First-principles data

Task: estimate the r²SCAN result for YCuSe2 in C2/m.
Answer: crystal density 5.56 g cm⁻³, energy above the lowest-energy combination of other phases 3 meV atom⁻¹ and atomization energy per atom 4.70 eV per atom
When YCuSe2 (trigonal, P-3) is measured, the density is 5.57 g/cm³ (X-ray).

Q: What does r²SCAN give for Y2ThPd in Pnma?
A: The crystal density is 7.50 g cm⁻³, the energy above the lowest-energy combination of other phases is 57 meV atom⁻¹, the atomization energy per atom is 4.98 eV per atom and the DOS at EF is 1.18 per eV per atom.

Q: What does VASP (PBE) give for the Ba-doped Ga25In11N36 layer with a thickness of 10 nm?
A: The defect level position above Ev is 0.4926 eV, the base-10 logarithm of the SRH lifetime τ_SRH is -4.36 s and the log₁₀ IQE at 10 A/cm² is 1.93 %.

Q: What does r²SCAN give for Ca2H3Br in P-3m1?
A: The formation energy from the elements is -1.09 eV per atom.

Task: estimate the r²SCAN result for BaHf(BO3)2 in R-3.
Answer: magnetic moment 0.00 Bohr magnetons per atom

Q: What does our DFT code (PBEsol) give for MgO: MgO with 1 C, 2 O, 1 Ti and 1 H added, and 1 Mg removed, in charge state +1, structure 85192a?
A: The energy change from the start is 2.06 eV.

Q: What does r²SCAN+rVV10 give for TlPO3 in P21?
A: The cell volume per atom is 16.1 Å³/atom.

Task: estimate the GGA-PBE result for SrCu in P6_3/mmc.
Answer: crystal density 3.97 g cm⁻³, energy above the lowest-energy combination of other phases -39 meV atom⁻¹, atomization energy per atom 2.68 eV per atom and DOS at EF 0.54 per eV per atom

Task: estimate the r²SCAN result for CuHgSBr in Pbam.
Answer: cell volume per atom 23.7 Å³/atom
In experiments on it, the volume is 23.74 Å³/atom (diffraction).

Task: estimate the GGA-PBE result for BaTh3Si4 in Pmmn.
Answer: cell volume per atom 27.7 Å³/atom

Q: What does r²SCAN+rVV10 give for LiYTe2 in P3m1?
A: The formation energy from the elements is -1.50 eV per atom.

Task: estimate the r²SCAN result for Th16As2O29 in I-42m (non-spin-polarized).
Answer: formation energy from the elements -3.85 eV per atom

Task: estimate the VASP (PBEsol with hybrid band edges) result for GaAs, doped with 10^18.2 cm⁻³ Be and 10^17.5 cm⁻³ O, grown at 600 °C with anion share 0.5.
Answer: log10 of the hole concentration in cm⁻³ 18.13, acceptor level above the valence band maximum 0.0202 eV, log₁₀ of the concentration of compensating charges in cm⁻³ 17.36 and dopant supersaturation 1.58 eV

Task: estimate the GGA-PBE result for PtAl2 (C1) at Al richness 0.75.
Answer: Φ_avg 4.18 eV and average surface stress -0.466 N/m

Q: What does r²SCAN+rVV10 give for ErLuCl6 in R-3?
A: The formation energy from the elements is -2.64 eV per atom.

Task: estimate the DFT-LDA result for K2ZnSi2O6 in C222_1.
Answer: calculated VBM–CBM gap 4.14 eV

Q: What does HSE (33% exact exchange) with charged-cell correction give for SnO, doped with 10^17 cm⁻³ Na, grown at 295 °C with anion share 1?
A: The acceptor level above the valence band maximum is 0.0606 eV.

Q: What does r²SCAN give for GaRhCl6 in C2/c?
A: The cell volume per atom is 23.1 Å³/atom.

Task: estimate the r²SCAN result for Mg2Zn5Ge4TeO18 in P3.
Answer: crystal density 5.93 g cm⁻³, energy above the lowest-energy combination of other phases 31 meV atom⁻¹ and atomization energy per atom 4.50 eV per atom

Q: What does our DFT code (PBEsol) give for HfO2: polar orthorhombic HfO2 with 5 H added, in charge state +1, structure 84aa35?
A: The energy change from the start is 0.09 eV.

Task: estimate the r²SCAN+rVV10 result for HfNbS in P4/nmm.
Answer: formation energy from the elements -1.10 eV per atom

Task: estimate the r²SCAN+rVV10 result for RbKCuP in Pnma.
Answer: calculated VBM–CBM gap 1.27 eV

Q: What does r²SCAN+rVV10 give for Ca3La8N9H2 in C2/m?
A: The DOS at EF is 0.167 per eV per atom.

Task: estimate the r²SCAN+rVV10 result for BiCdO2Br in P2_1/m.
Answer: formation energy from the elements -1.31 eV per atom